{"formula": "Pca21-phase ZrO₂ doped with 12.5% Gd and 6.25% Ti (cation-site basis) and containing 3.12% compensating O vacancies (O-site basis)", "case": "fully relaxed Zr₂₆Gd₄Ti₂O₆₂ supercell, one special quasi-random structure", "xc": "GGA-PBEsol", "remark": "not checked against measurements; the polar phase is strongly distorted", "lattice constant a [Å]": 5.226, "lattice constant b [Å]": 5.105, "lattice constant c [Å]": 5.108}
{"formula": "Al₀.₇₅Sc₀.₂₅N in the flat-layer P6_3/mmc-type hexagonal structure (planarity imposed), 16.7% of cation sites occupied by La", "case": "film constrained in plane to the (0001) net of the wurtzite phase, equibiaxial strain +3%, alloy modeled by one Al₂₈Sc₁₂La₈N₄₈ SQS", "xc": "LDA", "remark": "not checked against measurements", "lattice constant a [Å]": 3.440, "lattice constant c [Å]": 4.576}
{"formula": "layered hexagonal (held flat) Al0.75Sc0.25N with Y on 8.33% of the cation sites", "case": "clamped to the wurtzite phase's (0001) plane at -1% biaxial strain, one quasi-random Al32Sc12Y4N48 cell", "xc": "r2SCAN+rVV10", "remark": "not checked against measurements", "lattice constant a [Å]": 3.251, "lattice constant c [Å]": 4.623}
{"formula": "(Li, Si)-codoped w-GaN with Li on 8.33% and Si on 16.7% of cation sites", "case": "fully relaxed Ga₃₆Si₈Li₄N₄₈ supercell, one special quasi-random structure", "xc": "GGA-PBEsol", "remark": "not checked against measurements", "lattice constant a [Å]": 3.142, "lattice constant c [Å]": 5.117}
{"formula": "layer-ordered wurtzite AlN with B on 8.33% of cation sites, all in every second (0001) cation layer", "case": "Al₄₄B₄N₄₈ supercell, cell shape and volume relaxed to zero stress", "xc": "GGA-PBEsol", "remark": "not checked against measurements", "lattice constant a [Å]": 3.071, "lattice constant c [Å]": 4.912}
{"formula": "Mg/Si co-doped rocksalt GaN with 4.17% Mg and 4.17% Si on the cation sites", "case": "fully relaxed Ga₄₄Mg₂Si₂N₄₈ supercell, one special quasi-random structure", "xc": "LDA", "remark": "not checked against measurements", "lattice constant a [Å]": 4.175}
{"formula": "GaN (wurtzite), B content 20.8% of cation sites", "case": "fully relaxed Ga₃₈B₁₀N₄₈ supercell, one special quasi-random structure", "xc": "GGA-PBEsol", "remark": "not checked against measurements", "lattice constant a [Å]": 3.044, "lattice constant c [Å]": 5.032}
{"formula": "perovskite-phase SrZrO₃ with Ca occupying 4 of the Sr sites in 8 formula units", "case": "single SQS cell, stress σ = 0, SG Pm, pseudocubic setting with a ≤ b ≤ c", "xc": "LDA", "remark": "not checked against measurements", "lattice constant a [Å]": 3.999, "lattice constant b [Å]": 4.006, "lattice constant c [Å]": 4.017, "volume per formula unit [Å³]": 64.35}
{"formula": "wurtzite GaN", "case": "(0001) film at -3% biaxial strain", "xc": "r²SCAN", "remark": "not checked against measurements", "lattice constant a [Å]": 3.088, "lattice constant c [Å]": 5.260}
{"formula": "titanium nitride", "sg": "Fm-3m, No. 225", "case": "P = 8 GPa, hydrostatic and constant", "xc": "GGA-PBEsol", "lattice constant a [Å]": 4.168, "lab value": "TiN (Fm-3m) at ambient pressure: a = 4.238 Å (diffraction)"}
{"formula": "CaPd₅", "sg": "P6/mmm, No. 191", "xc": "GGA-PBEsol", "lattice constant a [Å]": 5.2565, "lattice constant c [Å]": 4.3861, "lab value": "a = 5.147, c = 4.224 Å (diffraction)"}
{"formula": "In-alloyed layered hexagonal AlN (buckling fixed at zero) with an overall In cation fraction of 16.7% and layer-by-layer dopant filling of contiguous basal planes", "case": "Al₄₀In₈N₄₈ supercell, cell shape and volume relaxed to zero stress", "xc": "r²SCAN", "remark": "not checked against measurements", "lattice constant a [Å]": 3.376, "lattice constant c [Å]": 4.336}
{"formula": "ScNi₂In", "sg": "Fm-3m, No. 225", "xc": "RPBE", "lattice constant a [Å]": 6.349}
{"formula": "Zn/Nb co-doped rocksalt GaN with 16.7% Zn and 8.33% Nb on the cation sites", "case": "fully relaxed Ga₃₆Zn₈Nb₄N₄₈ supercell, one special quasi-random structure", "xc": "GGA-PBEsol", "remark": "not checked against measurements", "lattice constant a [Å]": 4.268}
{"formula": "Pca2₁ Hf₀.₅Zr₀.₅O₂", "case": "(101)-oriented film at -3% biaxial strain, single Hf₁₆Zr₁₆O₆₄ special quasirandom structure", "xc": "LDA", "remark": "not checked against measurements", "lattice constant a [Å]": 5.201, "lattice constant b [Å]": 4.847, "lattice constant c [Å]": 5.002}
{"formula": "L12 ScRh₃", "xc": "r²SCAN", "lattice constant a [Å]": 3.8966, "lab value": "a = 3.898 Å (ordered Cu3Au type)"}
{"formula": "polar orthorhombic (Pca21) Hf0.5Zr0.5O2 with La on 6.25% of the cation sites and compensating vacancies on 1.56% of the O sites", "case": "(111) film at +3% biaxial strain, one quasi-random Hf15Zr15La2O63 cell", "xc": "r2SCAN+rVV10", "remark": "not checked against measurements", "lattice constant a [Å]": 5.345, "lattice constant b [Å]": 5.134, "lattice constant c [Å]": 5.153}
{"formula": "layered hexagonal (held flat) Al0.75Sc0.25N with Ti on 12.5% of the cation sites and compensating vacancies on 4.17% of the cation sites", "case": "stress-free, one quasi-random Al28Sc12Ti6N48 cell", "xc": "LDA", "remark": "not checked against measurements", "lattice constant a [Å]": 3.397, "lattice constant c [Å]": 4.224}
{"formula": "Nb/N co-substituted polar orthorhombic HfO₂, Nb at 12.5% of the cation sublattice and N at 6.25% of the anion sublattice", "case": "fully relaxed Hf₂₈Nb₄O₆₀N₄ supercell, one special quasi-random structure", "xc": "GGA-PBEsol", "remark": "not checked against measurements", "lattice constant a [Å]": 5.219, "lattice constant b [Å]": 4.999, "lattice constant c [Å]": 5.035}
{"formula": "rutile cell of 16 TiO₂ formula units with substitution of 1 Mg for Ti and 2 F for O", "case": "most favorable arrangement found, cell and ions relaxed, space group C2/m, axes referred to ideal rutile, a ≤ b", "xc": "r2SCAN+rVV10", "remark": "not checked against measurements", "lattice constant a [Å]": 4.598, "lattice constant b [Å]": 4.598, "lattice constant c [Å]": 2.955, "volume per formula unit [Å³]": 31.23, "largest deviation of a cell angle from 90° [degrees]": 0.6}
{"formula": "wurtzite AlN with B on 4.17% of the cation sites", "case": "(0001) film at -2% biaxial strain, one quasi-random Al46B2N48 cell", "xc": "LDA", "remark": "not checked against measurements", "lattice constant a [Å]": 3.006, "lattice constant c [Å]": 4.968}
{"formula": "polar Pca2₁ phase of ZrO₂ with 12.5 cat.% Sb and compensating vacancies on 3.12% of O sites", "case": "fully relaxed Zr₂₈Sb₄O₆₂ supercell, one special quasi-random structure", "xc": "r²SCAN", "remark": "not checked against measurements", "lattice constant a [Å]": 5.365, "lattice constant b [Å]": 5.105, "lattice constant c [Å]": 5.130}
{"formula": "polar Pca2₁ phase of HfO₂ with 6.25 cat.% Sc and compensating vacancies on 1.56% of O sites", "case": "(001)-oriented film at -2% biaxial strain, single Hf₃₀Sc₂O₆₃ special quasirandom structure", "xc": "GGA-PBEsol", "remark": "not checked against measurements", "lattice constant a [Å]": 5.117, "lattice constant b [Å]": 4.917, "lattice constant c [Å]": 5.122}
{"formula": "ZnO (wurtzite), Be content 25% of cation sites", "case": "(0001)-oriented film at -1% biaxial strain, single Zn₃₆Be₁₂O₄₈ special quasirandom structure", "xc": "LDA", "remark": "not checked against measurements", "lattice constant a [Å]": 3.024, "lattice constant c [Å]": 4.981}
{"formula": "BeO (wurtzite), Zn content 16.7% of cation sites", "case": "fully relaxed Be₄₀Zn₈O₄₈ supercell, one special quasi-random structure", "xc": "r2SCAN+rVV10", "remark": "not checked against measurements", "lattice constant a [Å]": 2.780, "lattice constant c [Å]": 4.507}
{"formula": "Al₀.₆₇Sc₀.₃₃N in the flat-layer P6_3/mmc-type hexagonal structure (planarity imposed), 16.7% of cation sites occupied by Ga", "case": "film constrained in plane to the (0001) net of the wurtzite phase, equibiaxial strain 0%, alloy modeled by one Al₂₄Sc₁₆Ga₈N₄₈ SQS", "xc": "r2SCAN+rVV10", "remark": "not checked against measurements", "lattice constant a [Å]": 3.270, "lattice constant c [Å]": 4.573}
{"formula": "perovskite SrTiO₃:La,Al (1 La_Sr + 1 Al_Ti per 4 f.u.)", "case": "energetically most favorable arrangement found, (001) epilayer at -1% biaxial strain, P2 space group, pseudocubic frame with a ≤ b", "xc": "LDA", "remark": "not checked against measurements; for one orientation of the dopants", "lattice constant a [Å]": 3.787, "lattice constant b [Å]": 3.787, "lattice constant c [Å]": 3.875, "volume per formula unit [Å³]": 55.58, "mean bond angle at the anions that join octahedra [degrees]": 170.6}
{"formula": "(Mg, Zr)-codoped w-AlN with Mg on 16.7% and Zr on 16.7% of cation sites", "case": "(0001)-oriented film at -2% biaxial strain, single Al₃₂Mg₈Zr₈N₄₈ special quasirandom structure", "xc": "LDA", "remark": "not checked against measurements", "lattice constant a [Å]": 3.162, "lattice constant c [Å]": 5.093}
{"formula": "perovskite-phase SrTiO₃ with Ba occupying 4 of the Sr sites in 8 formula units", "case": "one quasi-random cell, (001) film clamped to the lattice of SrRuO3, space group P42mc, pseudocubic axes a ≤ b", "xc": "GGA-PBEsol", "remark": "not checked against measurements; for one orientation of the dopants", "lattice constant a [Å]": 3.900, "lattice constant b [Å]": 3.900, "lattice constant c [Å]": 4.003, "volume per formula unit [Å³]": 60.88, "mean bond angle at the anions that join octahedra [degrees]": 173.7}
{"formula": "wurtzite AlN with Mg on 8.33% of the cation sites and Si on 8.33% of the cation sites", "case": "(0001) film at +2% biaxial strain, one quasi-random Al40Mg4Si4N48 cell", "xc": "r2SCAN+rVV10", "remark": "not checked against measurements", "lattice constant a [Å]": 3.171, "lattice constant c [Å]": 4.920}
{"formula": "Al4Ca", "sg": "I4/mmm", "xc": "r²SCAN", "lattice constant a [Å]": 4.333, "lattice constant c [Å]": 11.192, "lab value": "a = 4.36 Å (BaAl4 type)"}
{"formula": "rutile cell of 8 TiO₂ formula units in which hafnium replaces 1 of the titanium atoms", "case": "(110) film at +2% biaxial strain, space group Cm, the ideal rutile cell's axes a ≤ b", "xc": "GGA-PBEsol", "remark": "not checked against measurements; for one orientation of the dopants", "lattice constant a [Å]": 4.654, "lattice constant b [Å]": 4.654, "lattice constant c [Å]": 3.036, "volume per formula unit [Å³]": 32.85, "largest deviation of a cell angle from 90° [degrees]": 2.4}